Calculated properties

| compound | symmetry | case | experiment | theory | energy of formation [eV per atom] |
|---|---|---|---|---|---|
| KLa6Hf10Se6S20 | C2/m | - | - | r2SCAN | -2.01 |
| Mn4Fe10Si4Bi5 | Cmmm, #65 | - | - | r2SCAN | 0.10 |
| Y2GeSe | R-3m, #166 | - | - | HSE06 | -1.58 |
| LiCuO2 | P2_1/m, #11 | - | - | r²SCAN+U+rVV10 | -1.22 |
| Re6C3N | P-6m2, #187 | non-spin-polarized | - | r2SCAN | -0.02 |
| MoGeSi | P4/nmm, #129 | - | - | rev-vdW-DF2 | -0.29 |
| Ta2V2C3 | C2/m | - | - | r2SCAN | -0.68 |
| LiNiO2 | C2/m, #12 | - | LiNiO2 (R-3m): formation enthalpy = -593.2 kJ/mol (powder, 298 K, high-temperature oxide melt drop solution calorimetry) | r²SCAN+U | -1.50 |
| Ni(NO3)2 | P2_1/c, #14 | - | Ni(NO3)2 (phase not stated): formation enthalpy = -430 kJ/mol (298 K) | r²SCAN+U | -0.59 |
| CdCoS2 | R-3m | - | - | r²SCAN+rVV10 | -0.48 |
| CsLaIr4Ge2Si2 | P4/mmm, #123 | - | - | PBEsol | -0.67 |
| PbO | Ibam, #72 | - | PbO (red, P4/nmm): formation enthalpy = -218.99 kJ/mol (298 K) | r²SCAN+rVV10 | -1.26 |
| KCrP | P4/nmm | no spin | - | r²SCAN+rVV10 | -0.31 |
| Na3SbO4 | P2/c, #13 | - | Na3SbO4 (phase not stated): formation enthalpy = -352 kcal/mol, or -1.91 eV/atom (298 K) | r²SCAN+rVV10 | -1.88 |
| NaBi7Cu7RuO8Se8 | Pm, #6 | - | - | r2SCAN | -0.75 |
| In15IrMo8O48 | Fmm2, #42 | - | - | r²SCANh | -1.83 |